Computed values

| Compound | Space group | Case | experimental value | Theory | Remark | Result |
|---|---|---|---|---|---|---|
| C5H5I3GaN | P2_1/c | - | - | BEEF-vdW | doubtful | average electron effective mass 6.87 m₀ |
| Cd2GeTe4 | I-42m | - | - | r2SCAN meta-GGA | - | elastic stiffness coefficient c33 32.42 GPa; elastic stiffness coefficient c44 18.60 GPa; Poisson's ratio νH in the Hill approximation 0.295; longitudinal wave speed cL in a polycrystal 2.742 km s⁻¹; transverse elastic wave velocity in the polycrystal 1.478 km s⁻¹; Debye temperature derived from elastic moduli 149.4 K |
| ReMoPAs3 | Cm | - | - | DFT (PBEsol) | - | unit cell dimension a 8.832 Å; length of lattice vector b 3.265 Å; lattice constant c 7.589 Å; calculated density 9.401 g/cm³; average nearest-neighbor distance 2.454 Å; β angle of the conventional unit cell 119.7 ° |
| IrTa7 | Pm-3 | - | - | HSE06 hybrid DFT | - | average volume per atom 17.5 A^3/atom |
| CaBeO2 | I-42d | - | - | r2SCAN meta-GGA | - | GH 56.13 GPa; Young's modulus (Voigt–Reuss–Hill average) 148.3 GPa; elastic stiffness coefficient c11 314.1 GPa; elastic stiffness coefficient c12 100.4 GPa; elastic stiffness coefficient c13 102.2 GPa |
| Ni6CrW | Pmm2 | - | - | r2SCAN meta-GGA | - | average volume per atom 11.3 A^3/atom |
| C3H5N9 | P-1 | - | - | HSE06+D3 | - | computed band gap 4.64 eV |
| hexagonal NiSrO3 | - | +1.5% uniaxial strain parallel to [1-100] | - | HSE06 hybrid DFT | - | computed direct gap Eg,dir 3.302 eV; mh* (harmonic average over directions) 2.380 m₀; ΔE vs. the undeformed cell 1.316 meV per atom; applied uniaxial stress (σ > 0 for tension) 2.337 GPa |
| 51R-SiC | - | +2.4% uniaxial strain parallel to [0001] | unstrained SiC (51-layer polytype, R3m): volume 10.34 Å³/atom (diffraction) | DFT (PBEsol) | - | average volume per atom 10.6 A^3/atom |
| InAgSe2 | Pm | ordered Pm structure with 67% unlike-atom pairs | InAgSe2 (chalcopyrite, I-42d): density 5.81 g/cm³ (X-ray) | DFT (PBEsol) | - | calculated density 5.790 g/cm³; average nearest-neighbor distance 2.603 Å |
| Sn6CuAu3Ni2 | P-31m | ordered P-31m structure with 67% unlike-atom pairs | - | vdW-DF-cx | - | mean density of states in a window of roughly ±0.4 eV centred on EF 0.410 states/eV per atom |
| ordered CdS0.5Se0.5 | R-3m | shear strain of +1.5% between the [1-100] and [11-20] directions | - | HSE06 hybrid DFT | - | computed band gap 0.58 eV |